DFT results

DFT (PBEsol) run on FeRuRhGe (F-43m) finished: volume = 13 Å³ per atom
MACE-MPA-0+D3(BJ) (machine-learned potential) run on Cd2GeO4 (C2/m) finished: volume = 12 Å³ per atom; vs observed: Cd2GeO4 (Pnma): volume = 13.54 Å³/atom (diffraction)
DD-r2SCANH run on CdSiO3 (R-3, rhombohedral) finished: calculated smallest direct gap = 5.279 eV; vs observed: CdSiO3 (P21/c): band gap = 5.1 eV (powder, 10 K, synchrotron UV-VUV luminescence excitation edge)
optB88-vdW run on Mg3ZnNi2In3 (P-62m, hexagonal) finished: formation energy = -0.1 eV per atom
r2SCAN+D4 run on CsRbIn2O4 (I-4, tetragonal) finished: mean electronic relative permittivity = 3.456, long-wavelength refractive index (mean over directions) = 1.859, birefringence (extraordinary less ordinary index) = -0.041
r2SCAN+D3(BJ) run on SnS2 (R-3m, rhombohedral), +0.8% biaxial strain in the (0001) plane finished: volume = 23 Å³ per atom
hybrid DFT (HSE06) run on Na2PdC2 (P-3m1, trigonal), -2.4% uniaxial strain along [0001] finished: mean transverse strain = 0.511 %
rev-vdW-DF2 run on Ba3SrN4Br2 (P1, triclinic), on the lattice of Ba3SrN4I2 finished: density of states within about 0.2 eV of the Fermi level = 0.528 states/eV per atom
SCAN+rVV10 run on Mg4IrPtAl2 (P-6m2) finished: density of states within about 0.2 eV of the Fermi level = 0.415 states/eV per atom
TM run on Ba2SrSc (Pmmm) finished: formation energy = 0.3 eV per atom
DFT (r2SCAN) run on NbAsS (Immm) finished: lowest optical phonon at the zone centre (negative if imaginary) = 39.90 cm⁻¹
HSEsol run on TiTa2SiC4 (P3m1) finished: lowest optical phonon at the zone centre (negative if imaginary) = 66.09 cm⁻¹
hybrid DFT (HSE06) run on L12 TaCo3 finished: formation energy = 0.2 eV per atom
DFT (PBEsol) run on LiAgPbSnS2Se2 (P1, triclinic) finished: calculated band gap = 1.0 eV
hybrid DFT (HSE06) run on zinc-blende MgSe (F-43m), +3% biaxial strain in the (110) plane, other dimensions held finished: calculated smallest direct gap = 3.263 eV; vs observed: unstrained MgSe (zinc blende, F-43m): band gap = 4.05 eV (300 K)
PBEsol+D3 run on BaSnF6 (Fm-3m, cubic), +1.6% biaxial strain in the (001) plane, other dimensions held (remark: without LO-TO splitting) finished: highest zone-center phonon = 561 cm⁻¹